Calculated properties

DFT-r2SCAN gives AgMgBa in P4/nmm a mean atomic volume of 31.9 Å3/atom.

DFT-r2SCAN gives AgO in P42/mmc a mean atomic volume of 14.5 Å3/atom. When AgO (C2/c) is measured, the volume is 13.33 Å³/atom (diffraction).

DFT-PBEsol predicts that LiAu2BiCl6 in R-3 has a mean atomic volume of 23.8 Å3/atom.

PET-MAD-S 1.6 (machine-learned potential) gives NbMo3 in P4/mmm a mean atomic volume of 16.2 Å3/atom.

DFT (LDA) gives TiCrSi3C5 in P3m1 (-1% biaxial strain in the (0001) plane) a mean atomic volume of 10.7 Å3/atom.

DFT-r2SCAN predicts that In6P5As in Pmm2 has a mean atomic volume of 26.2 Å3/atom.

DFT-PBEsol predicts that Ni3PdSi4 in Amm2 (+2% biaxial strain in the (100) plane) has a mean atomic volume of 12.1 Å3/atom.

rVV10 gives HgSnSeTe in Pmc21 a mean atomic volume of 29.6 Å3/atom.

SevenNet-l3i5+D3(BJ) (machine-learned potential) predicts that CsN3 in P4/mmm has a mean atomic volume of 22.8 Å3/atom.

HISS predicts that AuNi2La3 in P4/mmm has a mean atomic volume of 23.9 Å3/atom.

PET-MAD-S 1.6 (machine-learned potential) gives Mg3Cd2S2Te3 in R3m (-1% biaxial strain in the (0001) plane) a mean atomic volume of 29.5 Å3/atom.

DFT-PBEsol gives Al4Ga4P3As4Sb in Pm a mean atomic volume of 22.5 Å3/atom.